vanadium disilicide (VSi2) in #139
functional: optB88-vdW
theoretical band gap: 0.0 eV
expt.: VSi2 (P6222): band gap = 0 eV (a metal, no gap)

Au2Be in #139
functional: DFT (PBEsol)
theoretical band gap: 0.0 eV

SnGe2Si2 in R3m, at 1 GPa
functional: HSE03
theoretical band gap: 0.3 eV

CrBr3, sheet, +1.5% biaxial strain in its plane
functional: DFT (PBE)
theoretical band gap: 1.5 eV

InGa2P2As in #44, uniaxially strained by -2.4% along [100]
functional: PBE+D3(BJ)
theoretical band gap: 0.6 eV

tetragonal SrTiO3 in I4/mcm
functional: WC
theoretical band gap: 1.9 eV
expt.: band gap = 3.2 eV (single crystal, 4.2 K, spectroscopic ellipsometry)

Al2Hf5C3 in #166
functional: rVV10
theoretical band gap: 0.0 eV

SnSi5 in #156
functional: HSE06@PBE
theoretical band gap: 0.6 eV

InGa4AlN6 in P3m1, -2% uniaxial strain along [0001]
functional: PBE0@PBE
theoretical band gap: 3.1 eV

cubic lanthanum aluminate in #221, ε = +3% along [111], all other strain components zero
functional: LDA (VWN)
theoretical band gap: 3.4 eV
expt.: unstrained LaAlO3 (R-3c): band gap = 5.6 eV (single crystal, optical measurement)

ordered Mg0.5Zn0.5O in #6, under biaxial strain of +1% in the (010) plane
functional: HSE06@PBE
theoretical band gap: 3.5 eV
expt.: Mg0.5Zn0.5O (alloy): band gap = 4.5 eV (film)

SnSi2Ge3 in #44, under biaxial strain of +2.4% in the (001) plane
functional: r2SCAN meta-GGA
theoretical band gap: 0.3 eV

AsTe in Fm-3m, +0.5% biaxial strain in the (001) plane
functional: DFT (PBE)
theoretical band gap: 0.0 eV

VNbO4 in #31
functional: DFT (PBE)
theoretical band gap: 0.0 eV

Rh3YC in #221
functional: HSEsol
theoretical band gap: 0.0 eV

RbPb2PBr2 in P-6m2, +2% biaxial strain in the (0001) plane, other dimensions held
functional: HSE06@PBE
theoretical band gap: 0.5 eV